DFT results

With r2SCAN+SOC, we obtain for O12 Pb5 Sn3 (P1, No. 1) (under biaxial strain of +0.5% in the (001) plane) a calculated band-gap energy of 1.08 eV.
Calculations on Ag2 Al6 Cu1 (P-3m1, No. 164) with rVV10 yield an atomic volume of 18.3 Å^3/atom.
Calculations on Pd1 Pt7 (Fm-3m, No. 225) with EAM (force field) (remark: without LO-TO splitting) yield a highest Γ-point phonon frequency of 189 cm-1.
With r2SCAN, we obtain for Lu4SiGe3S4 (I-42m) a calculated band-gap energy of 0.00 eV.
Calculations on Ba3 O9 Sn1 Ti2 (P-3m1, No. 164) with r2SCAN (remark: doubtful) yield a conduction-band effective mass of 1.43 mₑ.
Calculations on MgLa3Y2 (P4/mmm) (-0.75% uniaxial strain along [110]) with PBEsol yield an avg. transverse strain ε<sub>T</sub> of 0.268 %.
With HISS, we obtain for Li2HfZn2In (I4/mmm) a calculated band-gap energy of 0.00 eV.
With r2SCAN, we obtain for F5 Pd1 Rb2 (P4/mmm, No. 123) (under biaxial strain of -1.2% in the (100) plane) an atomic volume of 18.9 Å^3/atom.
With LDA, we obtain for As1 Au1 Li2 (P6<sub>3</sub>/mmc, No. 194) an atomic volume of 16.1 Å^3/atom.
Calculations on Al1 Au1 Zr1 (P6<sub>3</sub>/mmc, No. 194) with PET-OMAD-S (machine-learned potential) yield an atomic volume of 17.9 Å^3/atom.
With PET-OMat-S (machine-learned potential), we obtain for ordered Ta<sub>0.25</sub>Nb<sub>0.75</sub>Mo (Pmmm, No. 47) an E<sub>form</sub> of -0.11 eV/atom.
Calculations on Cs2SiH6 (Fm-3m) with PBEsol yield a harmonic mean of the directional hole effective masses of 1.785 mₑ, a VRH shear modulus G of 9.41 GPa, a Hill-averaged Young's modulus of 24.15 GPa, a single-crystal elastic constant C11 of 30.31 GPa, a single-crystal elastic constant C12 of 12.79 GPa and a single-crystal elastic constant C44 of 9.87 GPa.
Calculations on Cr1 Hf2 N3 (Immm, No. 71) (under biaxial strain of -1.5% in the (001) plane) with MACE-MPA-0 (machine-learned potential) yield an atomic volume of 10.6 Å^3/atom.
Experiment gives Ni2GeO4 (spinel, Fd-3m) at ambient pressure an ordered moment of 2.2 μB (for Ni, neutron diffraction). With r2SCAN+rVV10, we obtain for Ni2GeO4 (Fd-3m) (at 12 GPa) a largest atomic spin magnetic moment of 1.664 μB.
Calculations on K2TaSCl5 (I4mm) with PET-MAD-S 1.6+D3(BJ) (machine-learned potential) (remark: without LO-TO splitting) yield a highest Γ-point phonon frequency of 480 cm-1.
With PBEsol, we obtain for H6 Na1 Os1 Sc1 (F-43m, No. 216) a lowest zone-center optical phonon frequency (negative if imaginary) of 173.2 cm-1, a mean electronic dielectric constant ε<sub>∞</sub> of 6.445, a long-wavelength index of refraction (isotropic average) of 2.539 and a Δn (n<sub>e</sub> − n<sub>o</sub>) of 0.000.
Calculations on Hf2 Rh3 Ti1 (P4/mmm, No. 123) with HSE06 (remark: doubtful: it includes the strain energy of another functional's geometry) yield an E<sub>form</sub> of -0.95 eV/atom.
With PBEsol on HSE06 bands+SOC, we obtain for Ag1 Al1 S2 (R-3m, No. 166) (under biaxial strain of +1% in the (0001) plane) an isotropically averaged electron mobility μ<sub>e</sub> at 300 K of 228.6 cm2/V·s, an average in-plane electron mobility at 300 K (strain plane) of 227.4 cm2/V·s, an electron mobility μ<sub>e</sub> normal to the strain plane at 300 K of 230.9 cm2/V·s, a Tr(μ<sub>h</sub>)/3 at T = 300 K of 36.30 cm2/V·s, an average hole drift mobility in the plane of strain at 300 K of 41.58 cm2/V·s and a mobility of holes along the normal to the strained plane at T = 300 K of 25.73 cm2/V·s.
Measurements on Sc2Si2O7 (C2/m) at ambient pressure find a volume of 11.47 Å³/atom (diffraction). With r2SCAN, we obtain for thortveitite (Sc<sub>2</sub>Si<sub>2</sub>O<sub>7</sub>) (C2/m, No. 12) (at 6 GPa) an atomic volume of 11.2 Å^3/atom.
With r2SCAN, we obtain for Rb2PdHg2Cl8 (C2/m) (+2.25% shear strain between [010] and [001]) a static ε<sub>r</sub> of 7.5.
With PBEsol, we obtain for Ni4BP (P4/mmm) an E<sub>form</sub> of -0.41 eV/atom.
With HSE06, we obtain for O6 Si1 Sn2 Ti1 (R3, No. 146) a conduction-band effective mass of 1.17 mₑ.
Calculations on Li2 P1 Pb2 Sb1 (R3m, No. 160) with SevenNet-0 (machine-learned potential) yield an E<sub>form</sub> of -0.22 eV/atom.
With PBEsol, we obtain for Co4 P4 S1 Se3 (R3, No. 146) a speed of sound (longitudinal, polycrystalline) of 7.198 km s⁻¹, a transverse elastic wave velocity in the polycrystal of 4.414 km s⁻¹ and a Debye temperature from elastic wave velocities of 606.1 K.
Calculations on Cr1 Mg1 O2 (P4/mmm, No. 123) with PBEsol (remark: not the ground state) yield a net magnetization of 0.92 μB per atom.
With rVV10, we obtain for F3 I1 N1 V1 (P-1, No. 2) a lowest zone-center optical phonon frequency (negative if imaginary) of 49.60 cm-1.
With r2SCAN, we obtain for CuSn2 (Fm-3m) (on the lattice of PdSn2) an electron-phonon resistivity at 300 K of 8.4 μΩ-cm.
With LDA, we obtain for Ca1 Cl2 Hg1 (R-3m, No. 166) (remark: doubtful: it relaxed to a cell whose proportions differ from the given one's by over 8%) an atomic volume of 28.3 Å^3/atom.
With r2SCAN0, we obtain for F4 Pb1 (I4<sub>1</sub>/amd, No. 141) a calculated minimum vertical band gap of 4.655 eV.
With r2SCAN, we obtain for Ag6 Si1 (C2/m, No. 12) a lowest zone-center optical phonon frequency (negative if imaginary) of 67.33 cm-1.
With r2SCAN, we obtain for Zn2Al (I4/mmm) a crystallographic density D<sub>x</sub> of 5.574 g/cm³, a mean NN distance of 2.501 Å, a cell length a of 3.534 Å, a lattice parameter c of 7.523 Å and a mean Zn-site bond distance (CN = 14) of 2.966 Å.
With HSE06+BSE, we obtain for C2 Mg1 O6 Sr1 (R-3, No. 148) (+2% (0001) biaxial strain, out-of-plane dimension fixed) an E<sub>b</sub>^exc of the direct-exciton ground state of 3.136 eV, an E<sub>opt</sub> (first bright exciton) of 6.337 eV and a refractive index n at 589 nm with electron-hole interaction of 1.697.